DFT results

Compound; Space group; Case; experimental value; Functional; Remark; Result
Co5In2Ni; R3m; -1% biaxial strain in the (10-10) plane; -; HSE; -; "density of states within about 0.2 eV of the Fermi level 0.240 states/eV per atom; spin polarisation near the Fermi level -17.82 %; largest spin moment on one atom 2.342 μB"
AuCu2GaS4; Ama2; -; -; HSE; doubtful: it includes the strain energy of another functional's geometry; energy relative to the I-42m order -1.331 meV/atom
LuBiO4; I41/a; -; -; GGA-PBEsol; -; mean electron mass 0.24 electron masses
Li5PSe; P4/mmm, No. 123; at the lattice parameters of Li5PS; -; r²SCAN; -; mean electron mass 0.48 electron masses
FePdS2; P-6m2; at 16 GPa; -; HISS; doubtful; "spin polarisation near the Fermi level 60.66 %; largest spin moment on one atom 2.920 μB"
scheelite-type yttrium vanadate; -; -; YVO4 (I41/amd): volume = 13.28 Å³/atom (diffraction); GGA-PBEsol; -; volume 12 Å³ per atom
CN3Nb4Ru4; P-1, No. 2; -; -; PET-MAD-S 1.6 (machine-learned potential); -; "transverse speed of sound in a polycrystal 3.448 km/s; elastic Debye temperature 501.0 K"
CFI3; Pnma, No. 62; under 1.5 GPa; -; r2SCAN+D3(BJ); -; volume 29 Å³ per atom
AgBaZn6; P4/mmm, No. 123; -; -; LDA; -; density of states within about 0.2 eV of the Fermi level 0.499 states/eV per atom
yttrium zirconate; C2/m, No. 12; -; -; SCAN0; -; theoretical smallest direct gap 6.974 eV
CuFe2Zr3; Cmmm, No. 65; -; -; LDA; -; theoretical band gap 0.0 eV
AgBi2Sb; P2/m; on the lattice of AgSn2Sb; -; GGA-PBEsol; -; "mean distance to the nearest neighbour 2.926 Å; mean distance from the Bi site to its 6 nearest neighbours 2.943 Å"
alpha-H2O4U; -; (100)-plane biaxial strain: +3%, cell clamped out of plane; -; r²SCAN; -; static permittivity 9
CdRb2SnTe4; I-42m, No. 121; -; -; PET-OMAD-S+D3(BJ) (machine-learned potential); -; "shear modulus (Hill average) 15.67 GPa; Young's modulus (Hill average) 38.82 GPa; elastic constant C11 46.48 GPa; elastic constant C12 17.96 GPa; elastic constant C13 10.75 GPa; elastic constant C33 51.17 GPa"
PbZrO3; Amm2; +4.5% shear strain between [100] and [010]; -; r²SCAN; -; mean electron mass 0.36 electron masses
carbon diselenide; Cmce, No. 64; -; -; r2SCAN+D3(BJ); -; energy relative to the P42/mnm structure -20.40 meV/atom
LiAlSnPbO6; R3; -; -; MACE-MPA-0 (machine-learned potential); -; bulk modulus 104 GPa
lithium aluminum diselenide; I-42d, No. 122; -; -; GGA-PBEsol; -; volume 23 Å³ per atom
BiIn2Se; R-3m, No. 166; at the lattice parameters of In2BiTe; -; r2SCAN+D4; -; "density of states within about 0.2 eV of the Fermi level 0.404 states/eV per atom; mean Fermi velocity 8.620 10⁵ m/s"
C2H4N4; P21/c, No. 14; -; volume = 10.49 Å³/atom (diffraction); LDA; -; volume 9 Å³ per atom
Ba2CaRuSe6; I4/m; +2.4% biaxial strain in the (001) plane, other dimensions held; -; GGA-PBEsol; -; net moment 0.1 μB per atom
GaNi5P; P4/mmm, No. 123; -; -; r²SCAN; -; "elastic constant C33 319.0 GPa; elastic constant C44 110.9 GPa; Poisson's ratio (Hill average) 0.293; longitudinal speed of sound in a polycrystal 6.398 km/s; transverse speed of sound in a polycrystal 3.464 km/s; elastic Debye temperature 513.6 K"
zinc-blende mercury(II) sulfide; -; -2.4% axial strain in the [111] direction; -; r²SCAN; -; "energy relative to the unstrained cell 2.815 meV/atom; uniaxial stress, positive in tension -1.427 GPa"
Si2Ge3; R3m; at 4.5 GPa; -; HSE; -; "lattice constant a 3.878 Å; lattice constant c 47.42 Å; density 4.420 g/cm³; mean distance to the nearest neighbour 2.360 Å; shortest distance from Ge to its first shell of neighbours 2.364 Å; longest distance from Ge to its first shell of neighbours 2.417 Å"
CrOsRu4Ta6; Immm, No. 71; under 6 GPa; -; GGA-PBEsol; -; density of states within about 0.4 eV of the Fermi level 0.853 states/eV per atom
GeSi; P63mc, No. 186; -; -; r²SCAN; -; "elastic constant C33 193.1 GPa; elastic constant C44 55.08 GPa; Poisson's ratio (Hill average) 0.199; Vickers hardness (empirical estimate) 9.626 GPa; longitudinal speed of sound in a polycrystal 6.570 km/s; transverse speed of sound in a polycrystal 4.029 km/s"
TiVN2; C2/m; +1.5% uniaxial strain along [001]; -; WC; -; "density of states within about 0.2 eV of the Fermi level 0.371 states/eV per atom; energy relative to the unstrained cell 2.547 meV/atom; uniaxial stress, positive in tension 6.075 GPa"
Hf2RhV3; R-3m, No. 166; (0001)-plane biaxial strain: +0.5%; -; GGA-PBEsol; -; "density of states within about 0.2 eV of the Fermi level 0.691 states/eV per atom; energy relative to the unstrained cell 0.561 meV/atom; mean in-plane stress, positive in tension 1.115 GPa"
Li2AgF3; P-3m1; at 3 GPa; -; GGA-PBEsol; -; "onset of strong absorption (10 per μm) 3.737 eV; reflectance at 589 nm 9.725 %; refractive index at 589 nm 1.906; extinction coefficient at 589 nm 0.000; refractive index at 193 nm 1.300; extinction coefficient at 193 nm 0.637"
Hf2SSe3; P3m1; -3% biaxial strain in the (0001) plane; unstrained Hf2SSe3 (alloy, P-3m1): band gap = 1.35 eV (300 K, optical absorption edge); HSE; -; theoretical band gap 0.7 eV
Cu5Ni6Ru; Immm, No. 71; -; -; TM; -; net moment 0.3 μB per atom
Al2MoTi3; P4/mmm, No. 123; under 4 GPa; -; GGA-PBEsol; -; volume 15 Å³ per atom